Calculated properties

## InGa₂PAs₂ in Imm2
HSE06@PBE results
calculated widest gap near the Fermi level: 1.047 eV
calculated gap between filled and empty levels: 1.047 eV

## FePdNi in Imm2, (010) surface, film thickness 3.5 Å
MACE-MPA-0 (machine-learned potential) results
surface energy: 1.8 J/m²

## Li4SnGe3N4O4 in P1
PBE+D3 results
hole mass (harmonic mean over directions): 0.877 m_e

## Ge₂ScBi₃Se₄Te₄ in Pmm2
PBE results
mean distance from Bi to its 6 nearest neighbours: 3.027 Å

## Sc2TiSiO7 in Cm
PBE results
static permittivity: 13

## PtZnSn₂ in P-3m1, (10-10) surface, film thickness 11.4 Å
PBE results
mean distance to the nearest neighbour: 2.668 Å
distance between the film's outermost nuclei: 9.791 Å
shortest distance between two atoms: 2.602 Å

## La₄N₂Se₃ in Pnnm, (100) surface, film thickness 7.2 Å
PBE results
electron affinity: 3.6 eV

## RuWO₅ in Pmma
r2SCAN+rVV10 results
density of states within about 0.4 eV of the Fermi level: 0.188 states/eV per atom

## Sr, (10-10) slab, around 11 angstroms thick, outermost strontium swapped out for barium
r2SCAN results
work function: 2.4 eV

## Fe2Ni in P-3m1, (10-10) surface, 10.5 Å film
PBE results
mean distance to the nearest neighbour: 2.400 Å
distance between the film's outermost nuclei: 9.067 Å
shortest distance between two atoms: 2.323 Å

## tetragonal SrTiO₃, (100) surface, film thickness 11.0 Å
r2SCAN results
calculated band gap: 2.9 eV
observed: bulk SrTiO3 (perovskite, I4/mcm): band gap = 3.22 eV (single crystal, 8 K, photoluminescence)

## LiCuBr₂ in Pmn2₁, Cd substituting for Cu (Cd_Cu), dopant: Cd, 25%
PBE0 results
remark: doubtful: the moment doesn't fit the electron count, so bands are partly filled on this k-mesh
calculated widest gap near the Fermi level: 1.089 eV
calculated gap between filled and empty levels: 0.000 eV
net spin moment of the cell: 0.750 μB
largest spin moment on one atom: 0.249 μB

## NbSi₂ in P3₂12, neutral O interstitial (Oᵢ), supercell size: 27 atoms
PBEsol results
density of states within about 0.4 eV of the Fermi level: 0.295 states/eV per atom

## CrO3 in Ama2
PBE+D3(BJ) results
static permittivity: 7

## GeC₅ in P3m1, (11-20) surface, film thickness 4.1 Å
LDA results
calculated band gap: 0.0 eV

## Ge4Si in I-4m2, P substituting for Si, 1 in 6
r2SCAN+rVV10 results
remark: doubtful: it includes the strain energy of another functional's geometry
substitution energy: 0.7 eV

## WSSe in P-3m1, sheet, 1 layer
PBEsol results
remark: doubtful
mean electron mass: 0.60 electron masses

## NbMoGe₄ in Pmc2₁, Sn substituting for Ge (Sn_Ge) (site 1 of 4), dopant: Sn, 6.25%
PBEsol results
lattice constant a: 3.464 Å
lattice constant b: 8.781 Å
lattice constant c: 6.438 Å
mean distance from the doped site to its 10 nearest neighbours: 2.875 Å
change in volume per atom: 1.702 %

## Zr₃RuW₂Si₃, (010) slab, thickness ≈ 12 Å, indexed as {10-10} in the underlying hexagonal cell, Ti substituted for the outermost Si
r2SCAN results
work function: 3.7 eV

## Th₂Al in I4/mcm
MACE-MPA-0 (machine-learned potential) results
energy of formation: -0.2 eV per atom

## ZrAsBr in P3m1, nanosheet, 2-layer slab
r2SCAN results
remark: doubtful
electron affinity: 3.5 eV

## RuCuAl₄ in I422, Ga substituting for Al (Ga_Al), sublattice concentration 1/16
r2SCAN+rVV10 results
density of states within about 0.4 eV of the Fermi level: 0.457 states/eV per atom

## LiC₆ in P6/mmm
PBEsol results
lattice constant a: 4.310 Å
lattice constant c: 3.657 Å
density: 2.230 g/cm³
mean distance to the nearest neighbour: 1.561 Å
shortest distance between two atoms: 1.434 Å
observed: a = 4.305, c = 3.706 Å (first-stage graphite intercalation compound)

## PtRu₂GaAl₂ in Cmmm
LDA results
density of states at the Fermi level: 0.222 states/eV per atom

## NiAs-type CrSb in P63/mmc, (11-20) surface, 4.0 Å film
PBE results
surface energy: 0.7 J/m²

## PbMgSSe in R3m, (11-20) surface, film thickness 8.0 Å
HSE06@PBE results
calculated band gap: 2.4 eV

## ordered Sn₀.₅Ge₀.₂₅Si₀.₂₅ in R3m, (11-20) surface, film thickness: 8.6 Å, termination: H
PBEsol results
surface energy relative to the bulk and H2 molecules: 0.367 J/m²

## ordered CdSe₀.₂₅Te₀.₇₅ in R3m, P substituting for Se (P_Se), sublattice concentration 1/4
PBEsol results
calculated widest gap near the Fermi level: 0.504 eV
calculated gap between filled and empty levels: 0.000 eV

## TiIrSi in Pnma, (010) surface, film thickness 5.8 Å
LDA results
remark: doubtful: it includes the strain energy of another functional's geometry
surface energy: 3.0 J/m²

## hexagonal diamond Si in P63/mmc, (0001) surface, 6.3 Å film, hydrogen-capped
PBE results
ionization potential: 4.8 eV

## BaPt₂S₃ in P4₁2₁2, Ca substituting for Ba (Ca_Ba), sublattice concentration 1/4
PBEsol results
remark: doubtful: it includes the strain energy of another functional's geometry
substitution energy: 1.1 eV

## LiInSnO₄ in Pmc2₁, neutral In vacancy (V_In), 28-atom simulation cell, with respect to the elemental phases
LAK results
remark: doubtful: it includes the strain energy of another functional's geometry
defect formation energy: 9.8 eV